DFT results

* ordered In₀.₅Ga₀.₅S, isolated sheet, in-plane strain: -2%, biaxial: HSEsol (remark: doubtful) ionization potential 6.91 eV
* AlBN2 (space group Pmm2), at 1.5 GPa: vdW-DF-C09 calculated direct band gap 2.969 eV
* Hg2ZnS2Se (space group P3m1), -3% uniaxial strain along [1-100]: Stillinger-Weber (force field) volume 24.0 A^3/atom
* molybdenum tribromide (space group P6₃/mcm), biaxially strained by +1.6% in the (10-10) plane: PBE+D3(BJ) volume 28.7 A^3/atom [experiment: unstrained MoBr3 (Pmmn): volume = 28.70 Å³/atom (298 K, diffraction)]
* CsLaTe₂ (space group R-3m): DFT-LDA lowest ω_opt(Γ) (< 0 if imaginary) 56.90 cm⁻¹
* Cd₃SSeTe (space group P3m1): Stillinger-Weber (force field) lowest ω_opt(Γ) (< 0 if imaginary) 54.33 cm⁻¹
* tetragonal zirconia, +1.2% [001] uniaxial strain: RPBE total energy per atom referenced to zero strain 1.048 meV atom⁻¹, uniaxial stress σ (positive in tension) 2.347 GPa
* WMoS4, sheet, +0.75% biaxial strain in its plane: DFT-LDA lowest ω_opt(Γ) (< 0 if imaginary) 143.6 cm⁻¹
* HfCr2N3 (space group I4/mmm): PET-OMat-S (machine-learned potential) volume 10.0 A^3/atom
* La₄PbSb₂ (space group I-42d), biaxially strained by +2.4% in the (001) plane: GGA-PBE (remark: doubtful: the average over energy may be far from the value at the Fermi level itself, and can even change the other way) density of electronic states g(E) within roughly 0.4 eV on either side of the Fermi level 0.880 states/eV per atom
* orthorhombic germanium monosulfide (space group Pnma): GGA-PBE (remark: doubtful: it includes the strain energy of another functional's geometry) formation energy per atom -0.27 eV/atom [experiment: formation enthalpy = -69 kJ/mol (298 K)]
* MnPd (space group P4/mmm): LAK (remark: doubtful: it relaxed to a cell whose proportions differ from the given one's by over 8%) formation energy per atom -0.46 eV/atom
* Y₃GaO₆ (space group Cmc2₁), +1% [001] uniaxial strain: PBE0@PBE calculated band-gap energy 6.30 eV [experiment: unstrained Y3GaO6 (Cmc21): band gap = 5.49 eV (powder, UV-visible absorption)]
* AuAlCr₄S₈ (space group F-43m), ferromagnetic: GGA-PBE highest spin magnetic moment among all atomic sites 2.909 μB
* HgTe (space group F-43m), +0.8% uniaxial strain along [001]: Stillinger-Weber (force field) (remark: without LO-TO splitting) top zone-centre optical mode 171 cm⁻¹ [experiment: HgTe (zinc blende, F-43m): highest zone-centre phonon = 116 cm⁻¹ (film, 1.5 K, resonant Raman scattering)]
* WTi (space group P2₁/m), lattice fixed to that of WMo: GGA-PBEsol density of electronic states g(E) within roughly 0.2 eV on either side of the Fermi level 1.183 states/eV per atom, mean magnitude of the group velocity on the Fermi surface 3.419 10⁵ m/s, ħω_p (directional average) 5.630 eV, orientationally averaged ρλ figure of merit 6.841 10⁻¹⁶ Ω m²
* Ca₂TiNbO₆ (space group P4/mmm): GGA-PBE volume 12.4 A^3/atom
* Pt2GeSi (space group P21): PET-OMat-S (machine-learned potential) G_VRH 39.35 GPa, Hill-averaged Young's modulus 109.0 GPa
* SnPb₅C₄Ge₂ (space group P3m1): DFT-LDA density of electronic states g(E) within roughly 0.4 eV on either side of the Fermi level 0.193 states/eV per atom
* B4 magnesium selenide, +5.4% [0001]/[11-20] shear strain: WC electron effective mass 0.19 m_e
* 10H-silicon carbide (space group P3m1), +2% [0001] uniaxial strain: GGA-PBEsol reciprocal of the direction-averaged inverse hole effective mass 0.702 m_e, total energy per atom referenced to zero strain 6.559 meV atom⁻¹, uniaxial stress σ (positive in tension) 10.32 GPa [experiment: unstrained SiC (4H, P63mc): hole mass = 1 m_e (300 K)]
* In2HfGeO7 (space group Cm): PET-OMat-S (machine-learned potential) G_VRH 38.90 GPa, Hill-averaged Young's modulus 105.0 GPa
* SnGeO4 (space group Pnc2): GGA-PBEsol static ε_r 15.6
* Ni₃Cu₃Sn₂ (space group Pmm2), biaxially strained by -1.2% in the (001) plane: DFT-LDA volume 12.5 A^3/atom
* GaAlAsSb (space group R3m), +2.4% biaxial strain in the (0001) plane: GGA-PBEsol total energy per atom referenced to zero strain 10.75 meV atom⁻¹, direction-averaged in-plane stress σ_ip (positive for tension) 2.703 GPa
* SnGe (space group I-4m2): r²SCAN DOS at E_F 0.403 states/eV per atom, mean magnitude of the group velocity on the Fermi surface 13.04 10⁵ m/s
* Lu₂ZnS₄ (space group Fd-3m): GGA-PBEsol bulk modulus K 78 GPa
* H4MgZnO4 (space group C2/m), +0.75% uniaxial strain along [010]: PBE+D3(BJ) maximum first-shell Zn–neighbour separation r_max 2.149 Å, average transverse strain -0.187 %
* Nb₂ReMoS₈, isolated sheet: revPBE work function Φ 5.79 eV
* In2PAs (space group P-4m2), +1% biaxial strain in the (110) plane: GGA-PBE (remark: without LO-TO splitting) top zone-centre optical mode 276 cm⁻¹
* Cd2WMoO8 (space group P2), +2.4% uniaxial strain along [001]: MACE-MPA-0 (machine-learned potential) volume 13.4 A^3/atom
* WPt (space group P4/mmm), -4.5% [110] uniaxial strain: EAM (force field) lowest ω_opt(Γ) (< 0 if imaginary) 72.46 cm⁻¹